We ran vdW-DF-cx on triclinic Hg1 Se1 Te4 Zn4 (#1) (ε_biax = +1.6% in the (001) plane) and found that its harmonic average of the effective mass of holes over crystal directions is 0.145 m_e. When TlInCl6 (C2) (-1.2% biaxial strain in the (001) plane) is calculated with HSE06+D3, the effective mass of electrons is 0.85 m_e. We ran SevenNet-0 (machine-learned potential) on hexagonal Cs2 Nb1 S4 V1 (#187) and found that its formation energy per atom is -0.9 eV per atom. We ran MACE-MPA-0 (machine-learned potential) on monoclinic Cu2 Ni7 (#12) (remark: without LO-TO splitting) and found that its top zone-centre optical mode is 247 cm⁻¹. When trigonal Bi2 Cl1 I1 Te2 (#156) is calculated with PET-MAD-S 1.6+D3(BJ) (machine-learned potential), the C44 is 10.95 GPa and the νH is 0.273. We ran DFT (LDA) on trigonal Hf1 S6 Sn1 Ta1 (#156) (remark: doubtful: it includes the strain energy of another functional's geometry) and found that its formation energy per atom is -1.1 eV per atom. When Pd8Sn3 (C2/m) is calculated with SevenNet-0 (machine-learned potential) (remark: doubtful: it relaxed to a cell whose proportions differ from the given one's by over 8%), the GH is 22.35 GPa, the Young's modulus (Voigt–Reuss–Hill average) is 63.62 GPa, the νH is 0.424, the speed of sound (longitudinal, polycrystalline) is 3.940 km s⁻¹, the polycrystalline shear wave velocity is 1.435 km s⁻¹ and the Debye temperature from elastic wave velocities is 189.4 K. When trigonal Ag2 Co1 Ni3 (#156) is calculated with MACE-MPA-0 (machine-learned potential) (remark: without LO-TO splitting), the top zone-centre optical mode is 252 cm⁻¹. We ran DFT (r2SCAN) on trigonal Pd2 Sn3 (#164) (using the Pd₂In₃ cell parameters) and found that its theoretical VBM–CBM gap is 0.0 eV. We ran DFT (r2SCAN) on tetragonal Ga2 Ni12 Ta1 W1 (#139) and found that its formation energy per atom is -0.3 eV per atom. When monoclinic Ge1 S1 Sn1 Te1 (#6) (ε = +3% along [010], all other strain components zero) is calculated with TM, the harmonic average of the effective mass of holes over crystal directions is 0.277 m_e. When Si5Ge4Sn (Imm2) (-1.2% uniaxial strain along [001]) is calculated with DFT (r2SCAN), the ΔE vs. the undeformed cell is 1.144 meV per atom and the uniaxial stress (+ tensile, − compressive) is -1.300 GPa. When trigonal C2 Si1 Ta1 (#156) (ε_biax = -1.6% in the (0001) plane) is calculated with DFT (r2SCAN), the theoretical VBM–CBM gap is 0.0 eV. We ran AM05 on monoclinic Ir1 O6 Sr2 Ti1 (#12) and found that its density of states N(E) averaged over approximately EF ± 0.2 eV is 0.432 states/eV per atom. When TiFePd2 (I4/mmm) is calculated with DFT-PBEsol, the net magnetization is 0.6 μ_B/atom. We ran TM on trigonal Al1 In5 P5 Sb1 (#156) and found that its theoretical VBM–CBM gap is 0.0 eV. We ran rigid-ion Morse (force field) on SnSiO4 (P312) (P312 order with 12% unlike pairs) (remark: doubtful) and found that its total energy with respect to the P63-ordered phase is 53.00 meV per atom. When MoNbS4 (Pmma) is calculated with mBEEF (remark: doubtful: it includes the strain energy of another functional's geometry), the total energy with respect to the Pmmn-ordered phase is 0.123 meV per atom. When orthorhombic Fe2 La3 Sn7 (#65) is calculated with DFT-PBEsol, the net magnetization is 0.2 μ_B/atom. We ran DFT (r2SCAN) on monoclinic Ag2 Se3 Si1 (#9) and found that its effective mass of electrons is 0.13 m_e. When rhombohedral Fe9 Hf2 Sc1 (#166) is calculated with DFT-PBEsol, the net magnetization is 1.1 μ_B/atom. We ran TASK on rhombohedral Al1 Cr2 La1 O6 (#146) (remark: not the ground state) and found that its net magnetization is 0.6 μ_B/atom. When AlB5N6 (P3m1) (-3.6% biaxial strain in the (10-10) plane, other dimensions held) is calculated with GW (G0W0@PBE), the theoretical VBM–CBM gap is 4.9 eV. When tetragonal Ba1 Ge1 P1 Ru2 (#107) is calculated with DFT-PBEsol, the density of states N(E) averaged over approximately EF ± 0.2 eV is 0.428 states/eV per atom, the GH is 52.97 GPa, the Young's modulus (Voigt–Reuss–Hill average) is 130.1 GPa, the C11 is 186.5 GPa, the C12 is 83.27 GPa and the C13 is 52.19 GPa. We ran DFT-PBEsol on AuAsTe (C2/c) (remark: doubtful: it relaxed to a cell whose proportions differ from the given one's by over 8%) and found that its cell volume per atom is 24 A^3/atom. When orthorhombic Ba1 In6 Mg2 Sr1 (#21) (ε_biax = -3% in the (001) plane) is calculated with DFT-PBEsol, the cell volume per atom is 27 A^3/atom. We ran evGW0@r²SCAN on monoclinic C₈H₂Cl₄O₄ (#12) (6 GPa) and found that its theoretical minimum vertical band gap is 5.436 eV. We ran DFT-PBEsol on monoclinic Ni1 Sn1 (#12) and found that its cell volume per atom is 16 A^3/atom. As measured, Ni1 Sn1 (P63/mmc) has a volume of 18.18 Å³/atom (diffraction). When hexagonal N1 Sc1 Sn1 (#187) (10 GPa) is calculated with WC, the density of states N(E) averaged over approximately EF ± 0.2 eV is 0.223 states/eV per atom. We ran HSE06+D3 on monoclinic C₁₁H₇N (#4) and found that its shortest N–neighbor distance in the first coordination shell is 1.157 Å and its longest N bond length in the first coordination shell is 1.157 Å. When tetragonal Cu12 Fe1 In3 (#123) is calculated with hybrid DFT (HSE06) (remark: doubtful: the run may have ended in a false, metastable or unconverged electronic or spin state), the net magnetization is 0.2 μ_B/atom. When CoCu (P-3m1) (at 10 GPa) is calculated with MEAM (force field), the cell volume per atom is 11 A^3/atom.